When the (0 1 1) surface of monoclinic NiPS3 (space group C2/m, no. 12) (outermost layer S, subsurface S, NiP and S, from the bulk band edges) is calculated with HSE06 hybrid DFT, the VBM depth below vacuum is 6.80 eV. Measurements on NiPS3 (C2/m) find an ionisation energy of 6.2 eV (UV photoelectron spectroscopy). When the point defect Dy_Ca in cuspidine (Ca4Si2O7F2) (Wyckoff position 4e at (0.03, 0.08, 0.32)) is calculated with r2SCAN with HSE06 band edges (remark: 4f levels left out), the E(+1/0) - E_VBM is 5.59 eV, the E_CBM - E(+1/0) is 0.86 eV, the E(0/-1) - E_VBM is 5.75 eV and the E_CBM - E(0/-1) is 0.70 eV. We ran r2SCAN with HSE06 band edges on N on Si's site in SrMgSi (space group Pnma) and found that its E(+1/0) - E_VBM is 0.24 eV and its E_CBM - E(+1/0) is 0.11 eV. When the point defect Mn_Cu in orthorhombic Cu3AsS4 (space group Pmn21, no. 31) (4b site (0.25, 0.33, 0.5)) is calculated with r2SCAN with HSE06 band edges (remark: further charges may be stable), the no. of unpaired e⁻ (charge 0) is 2.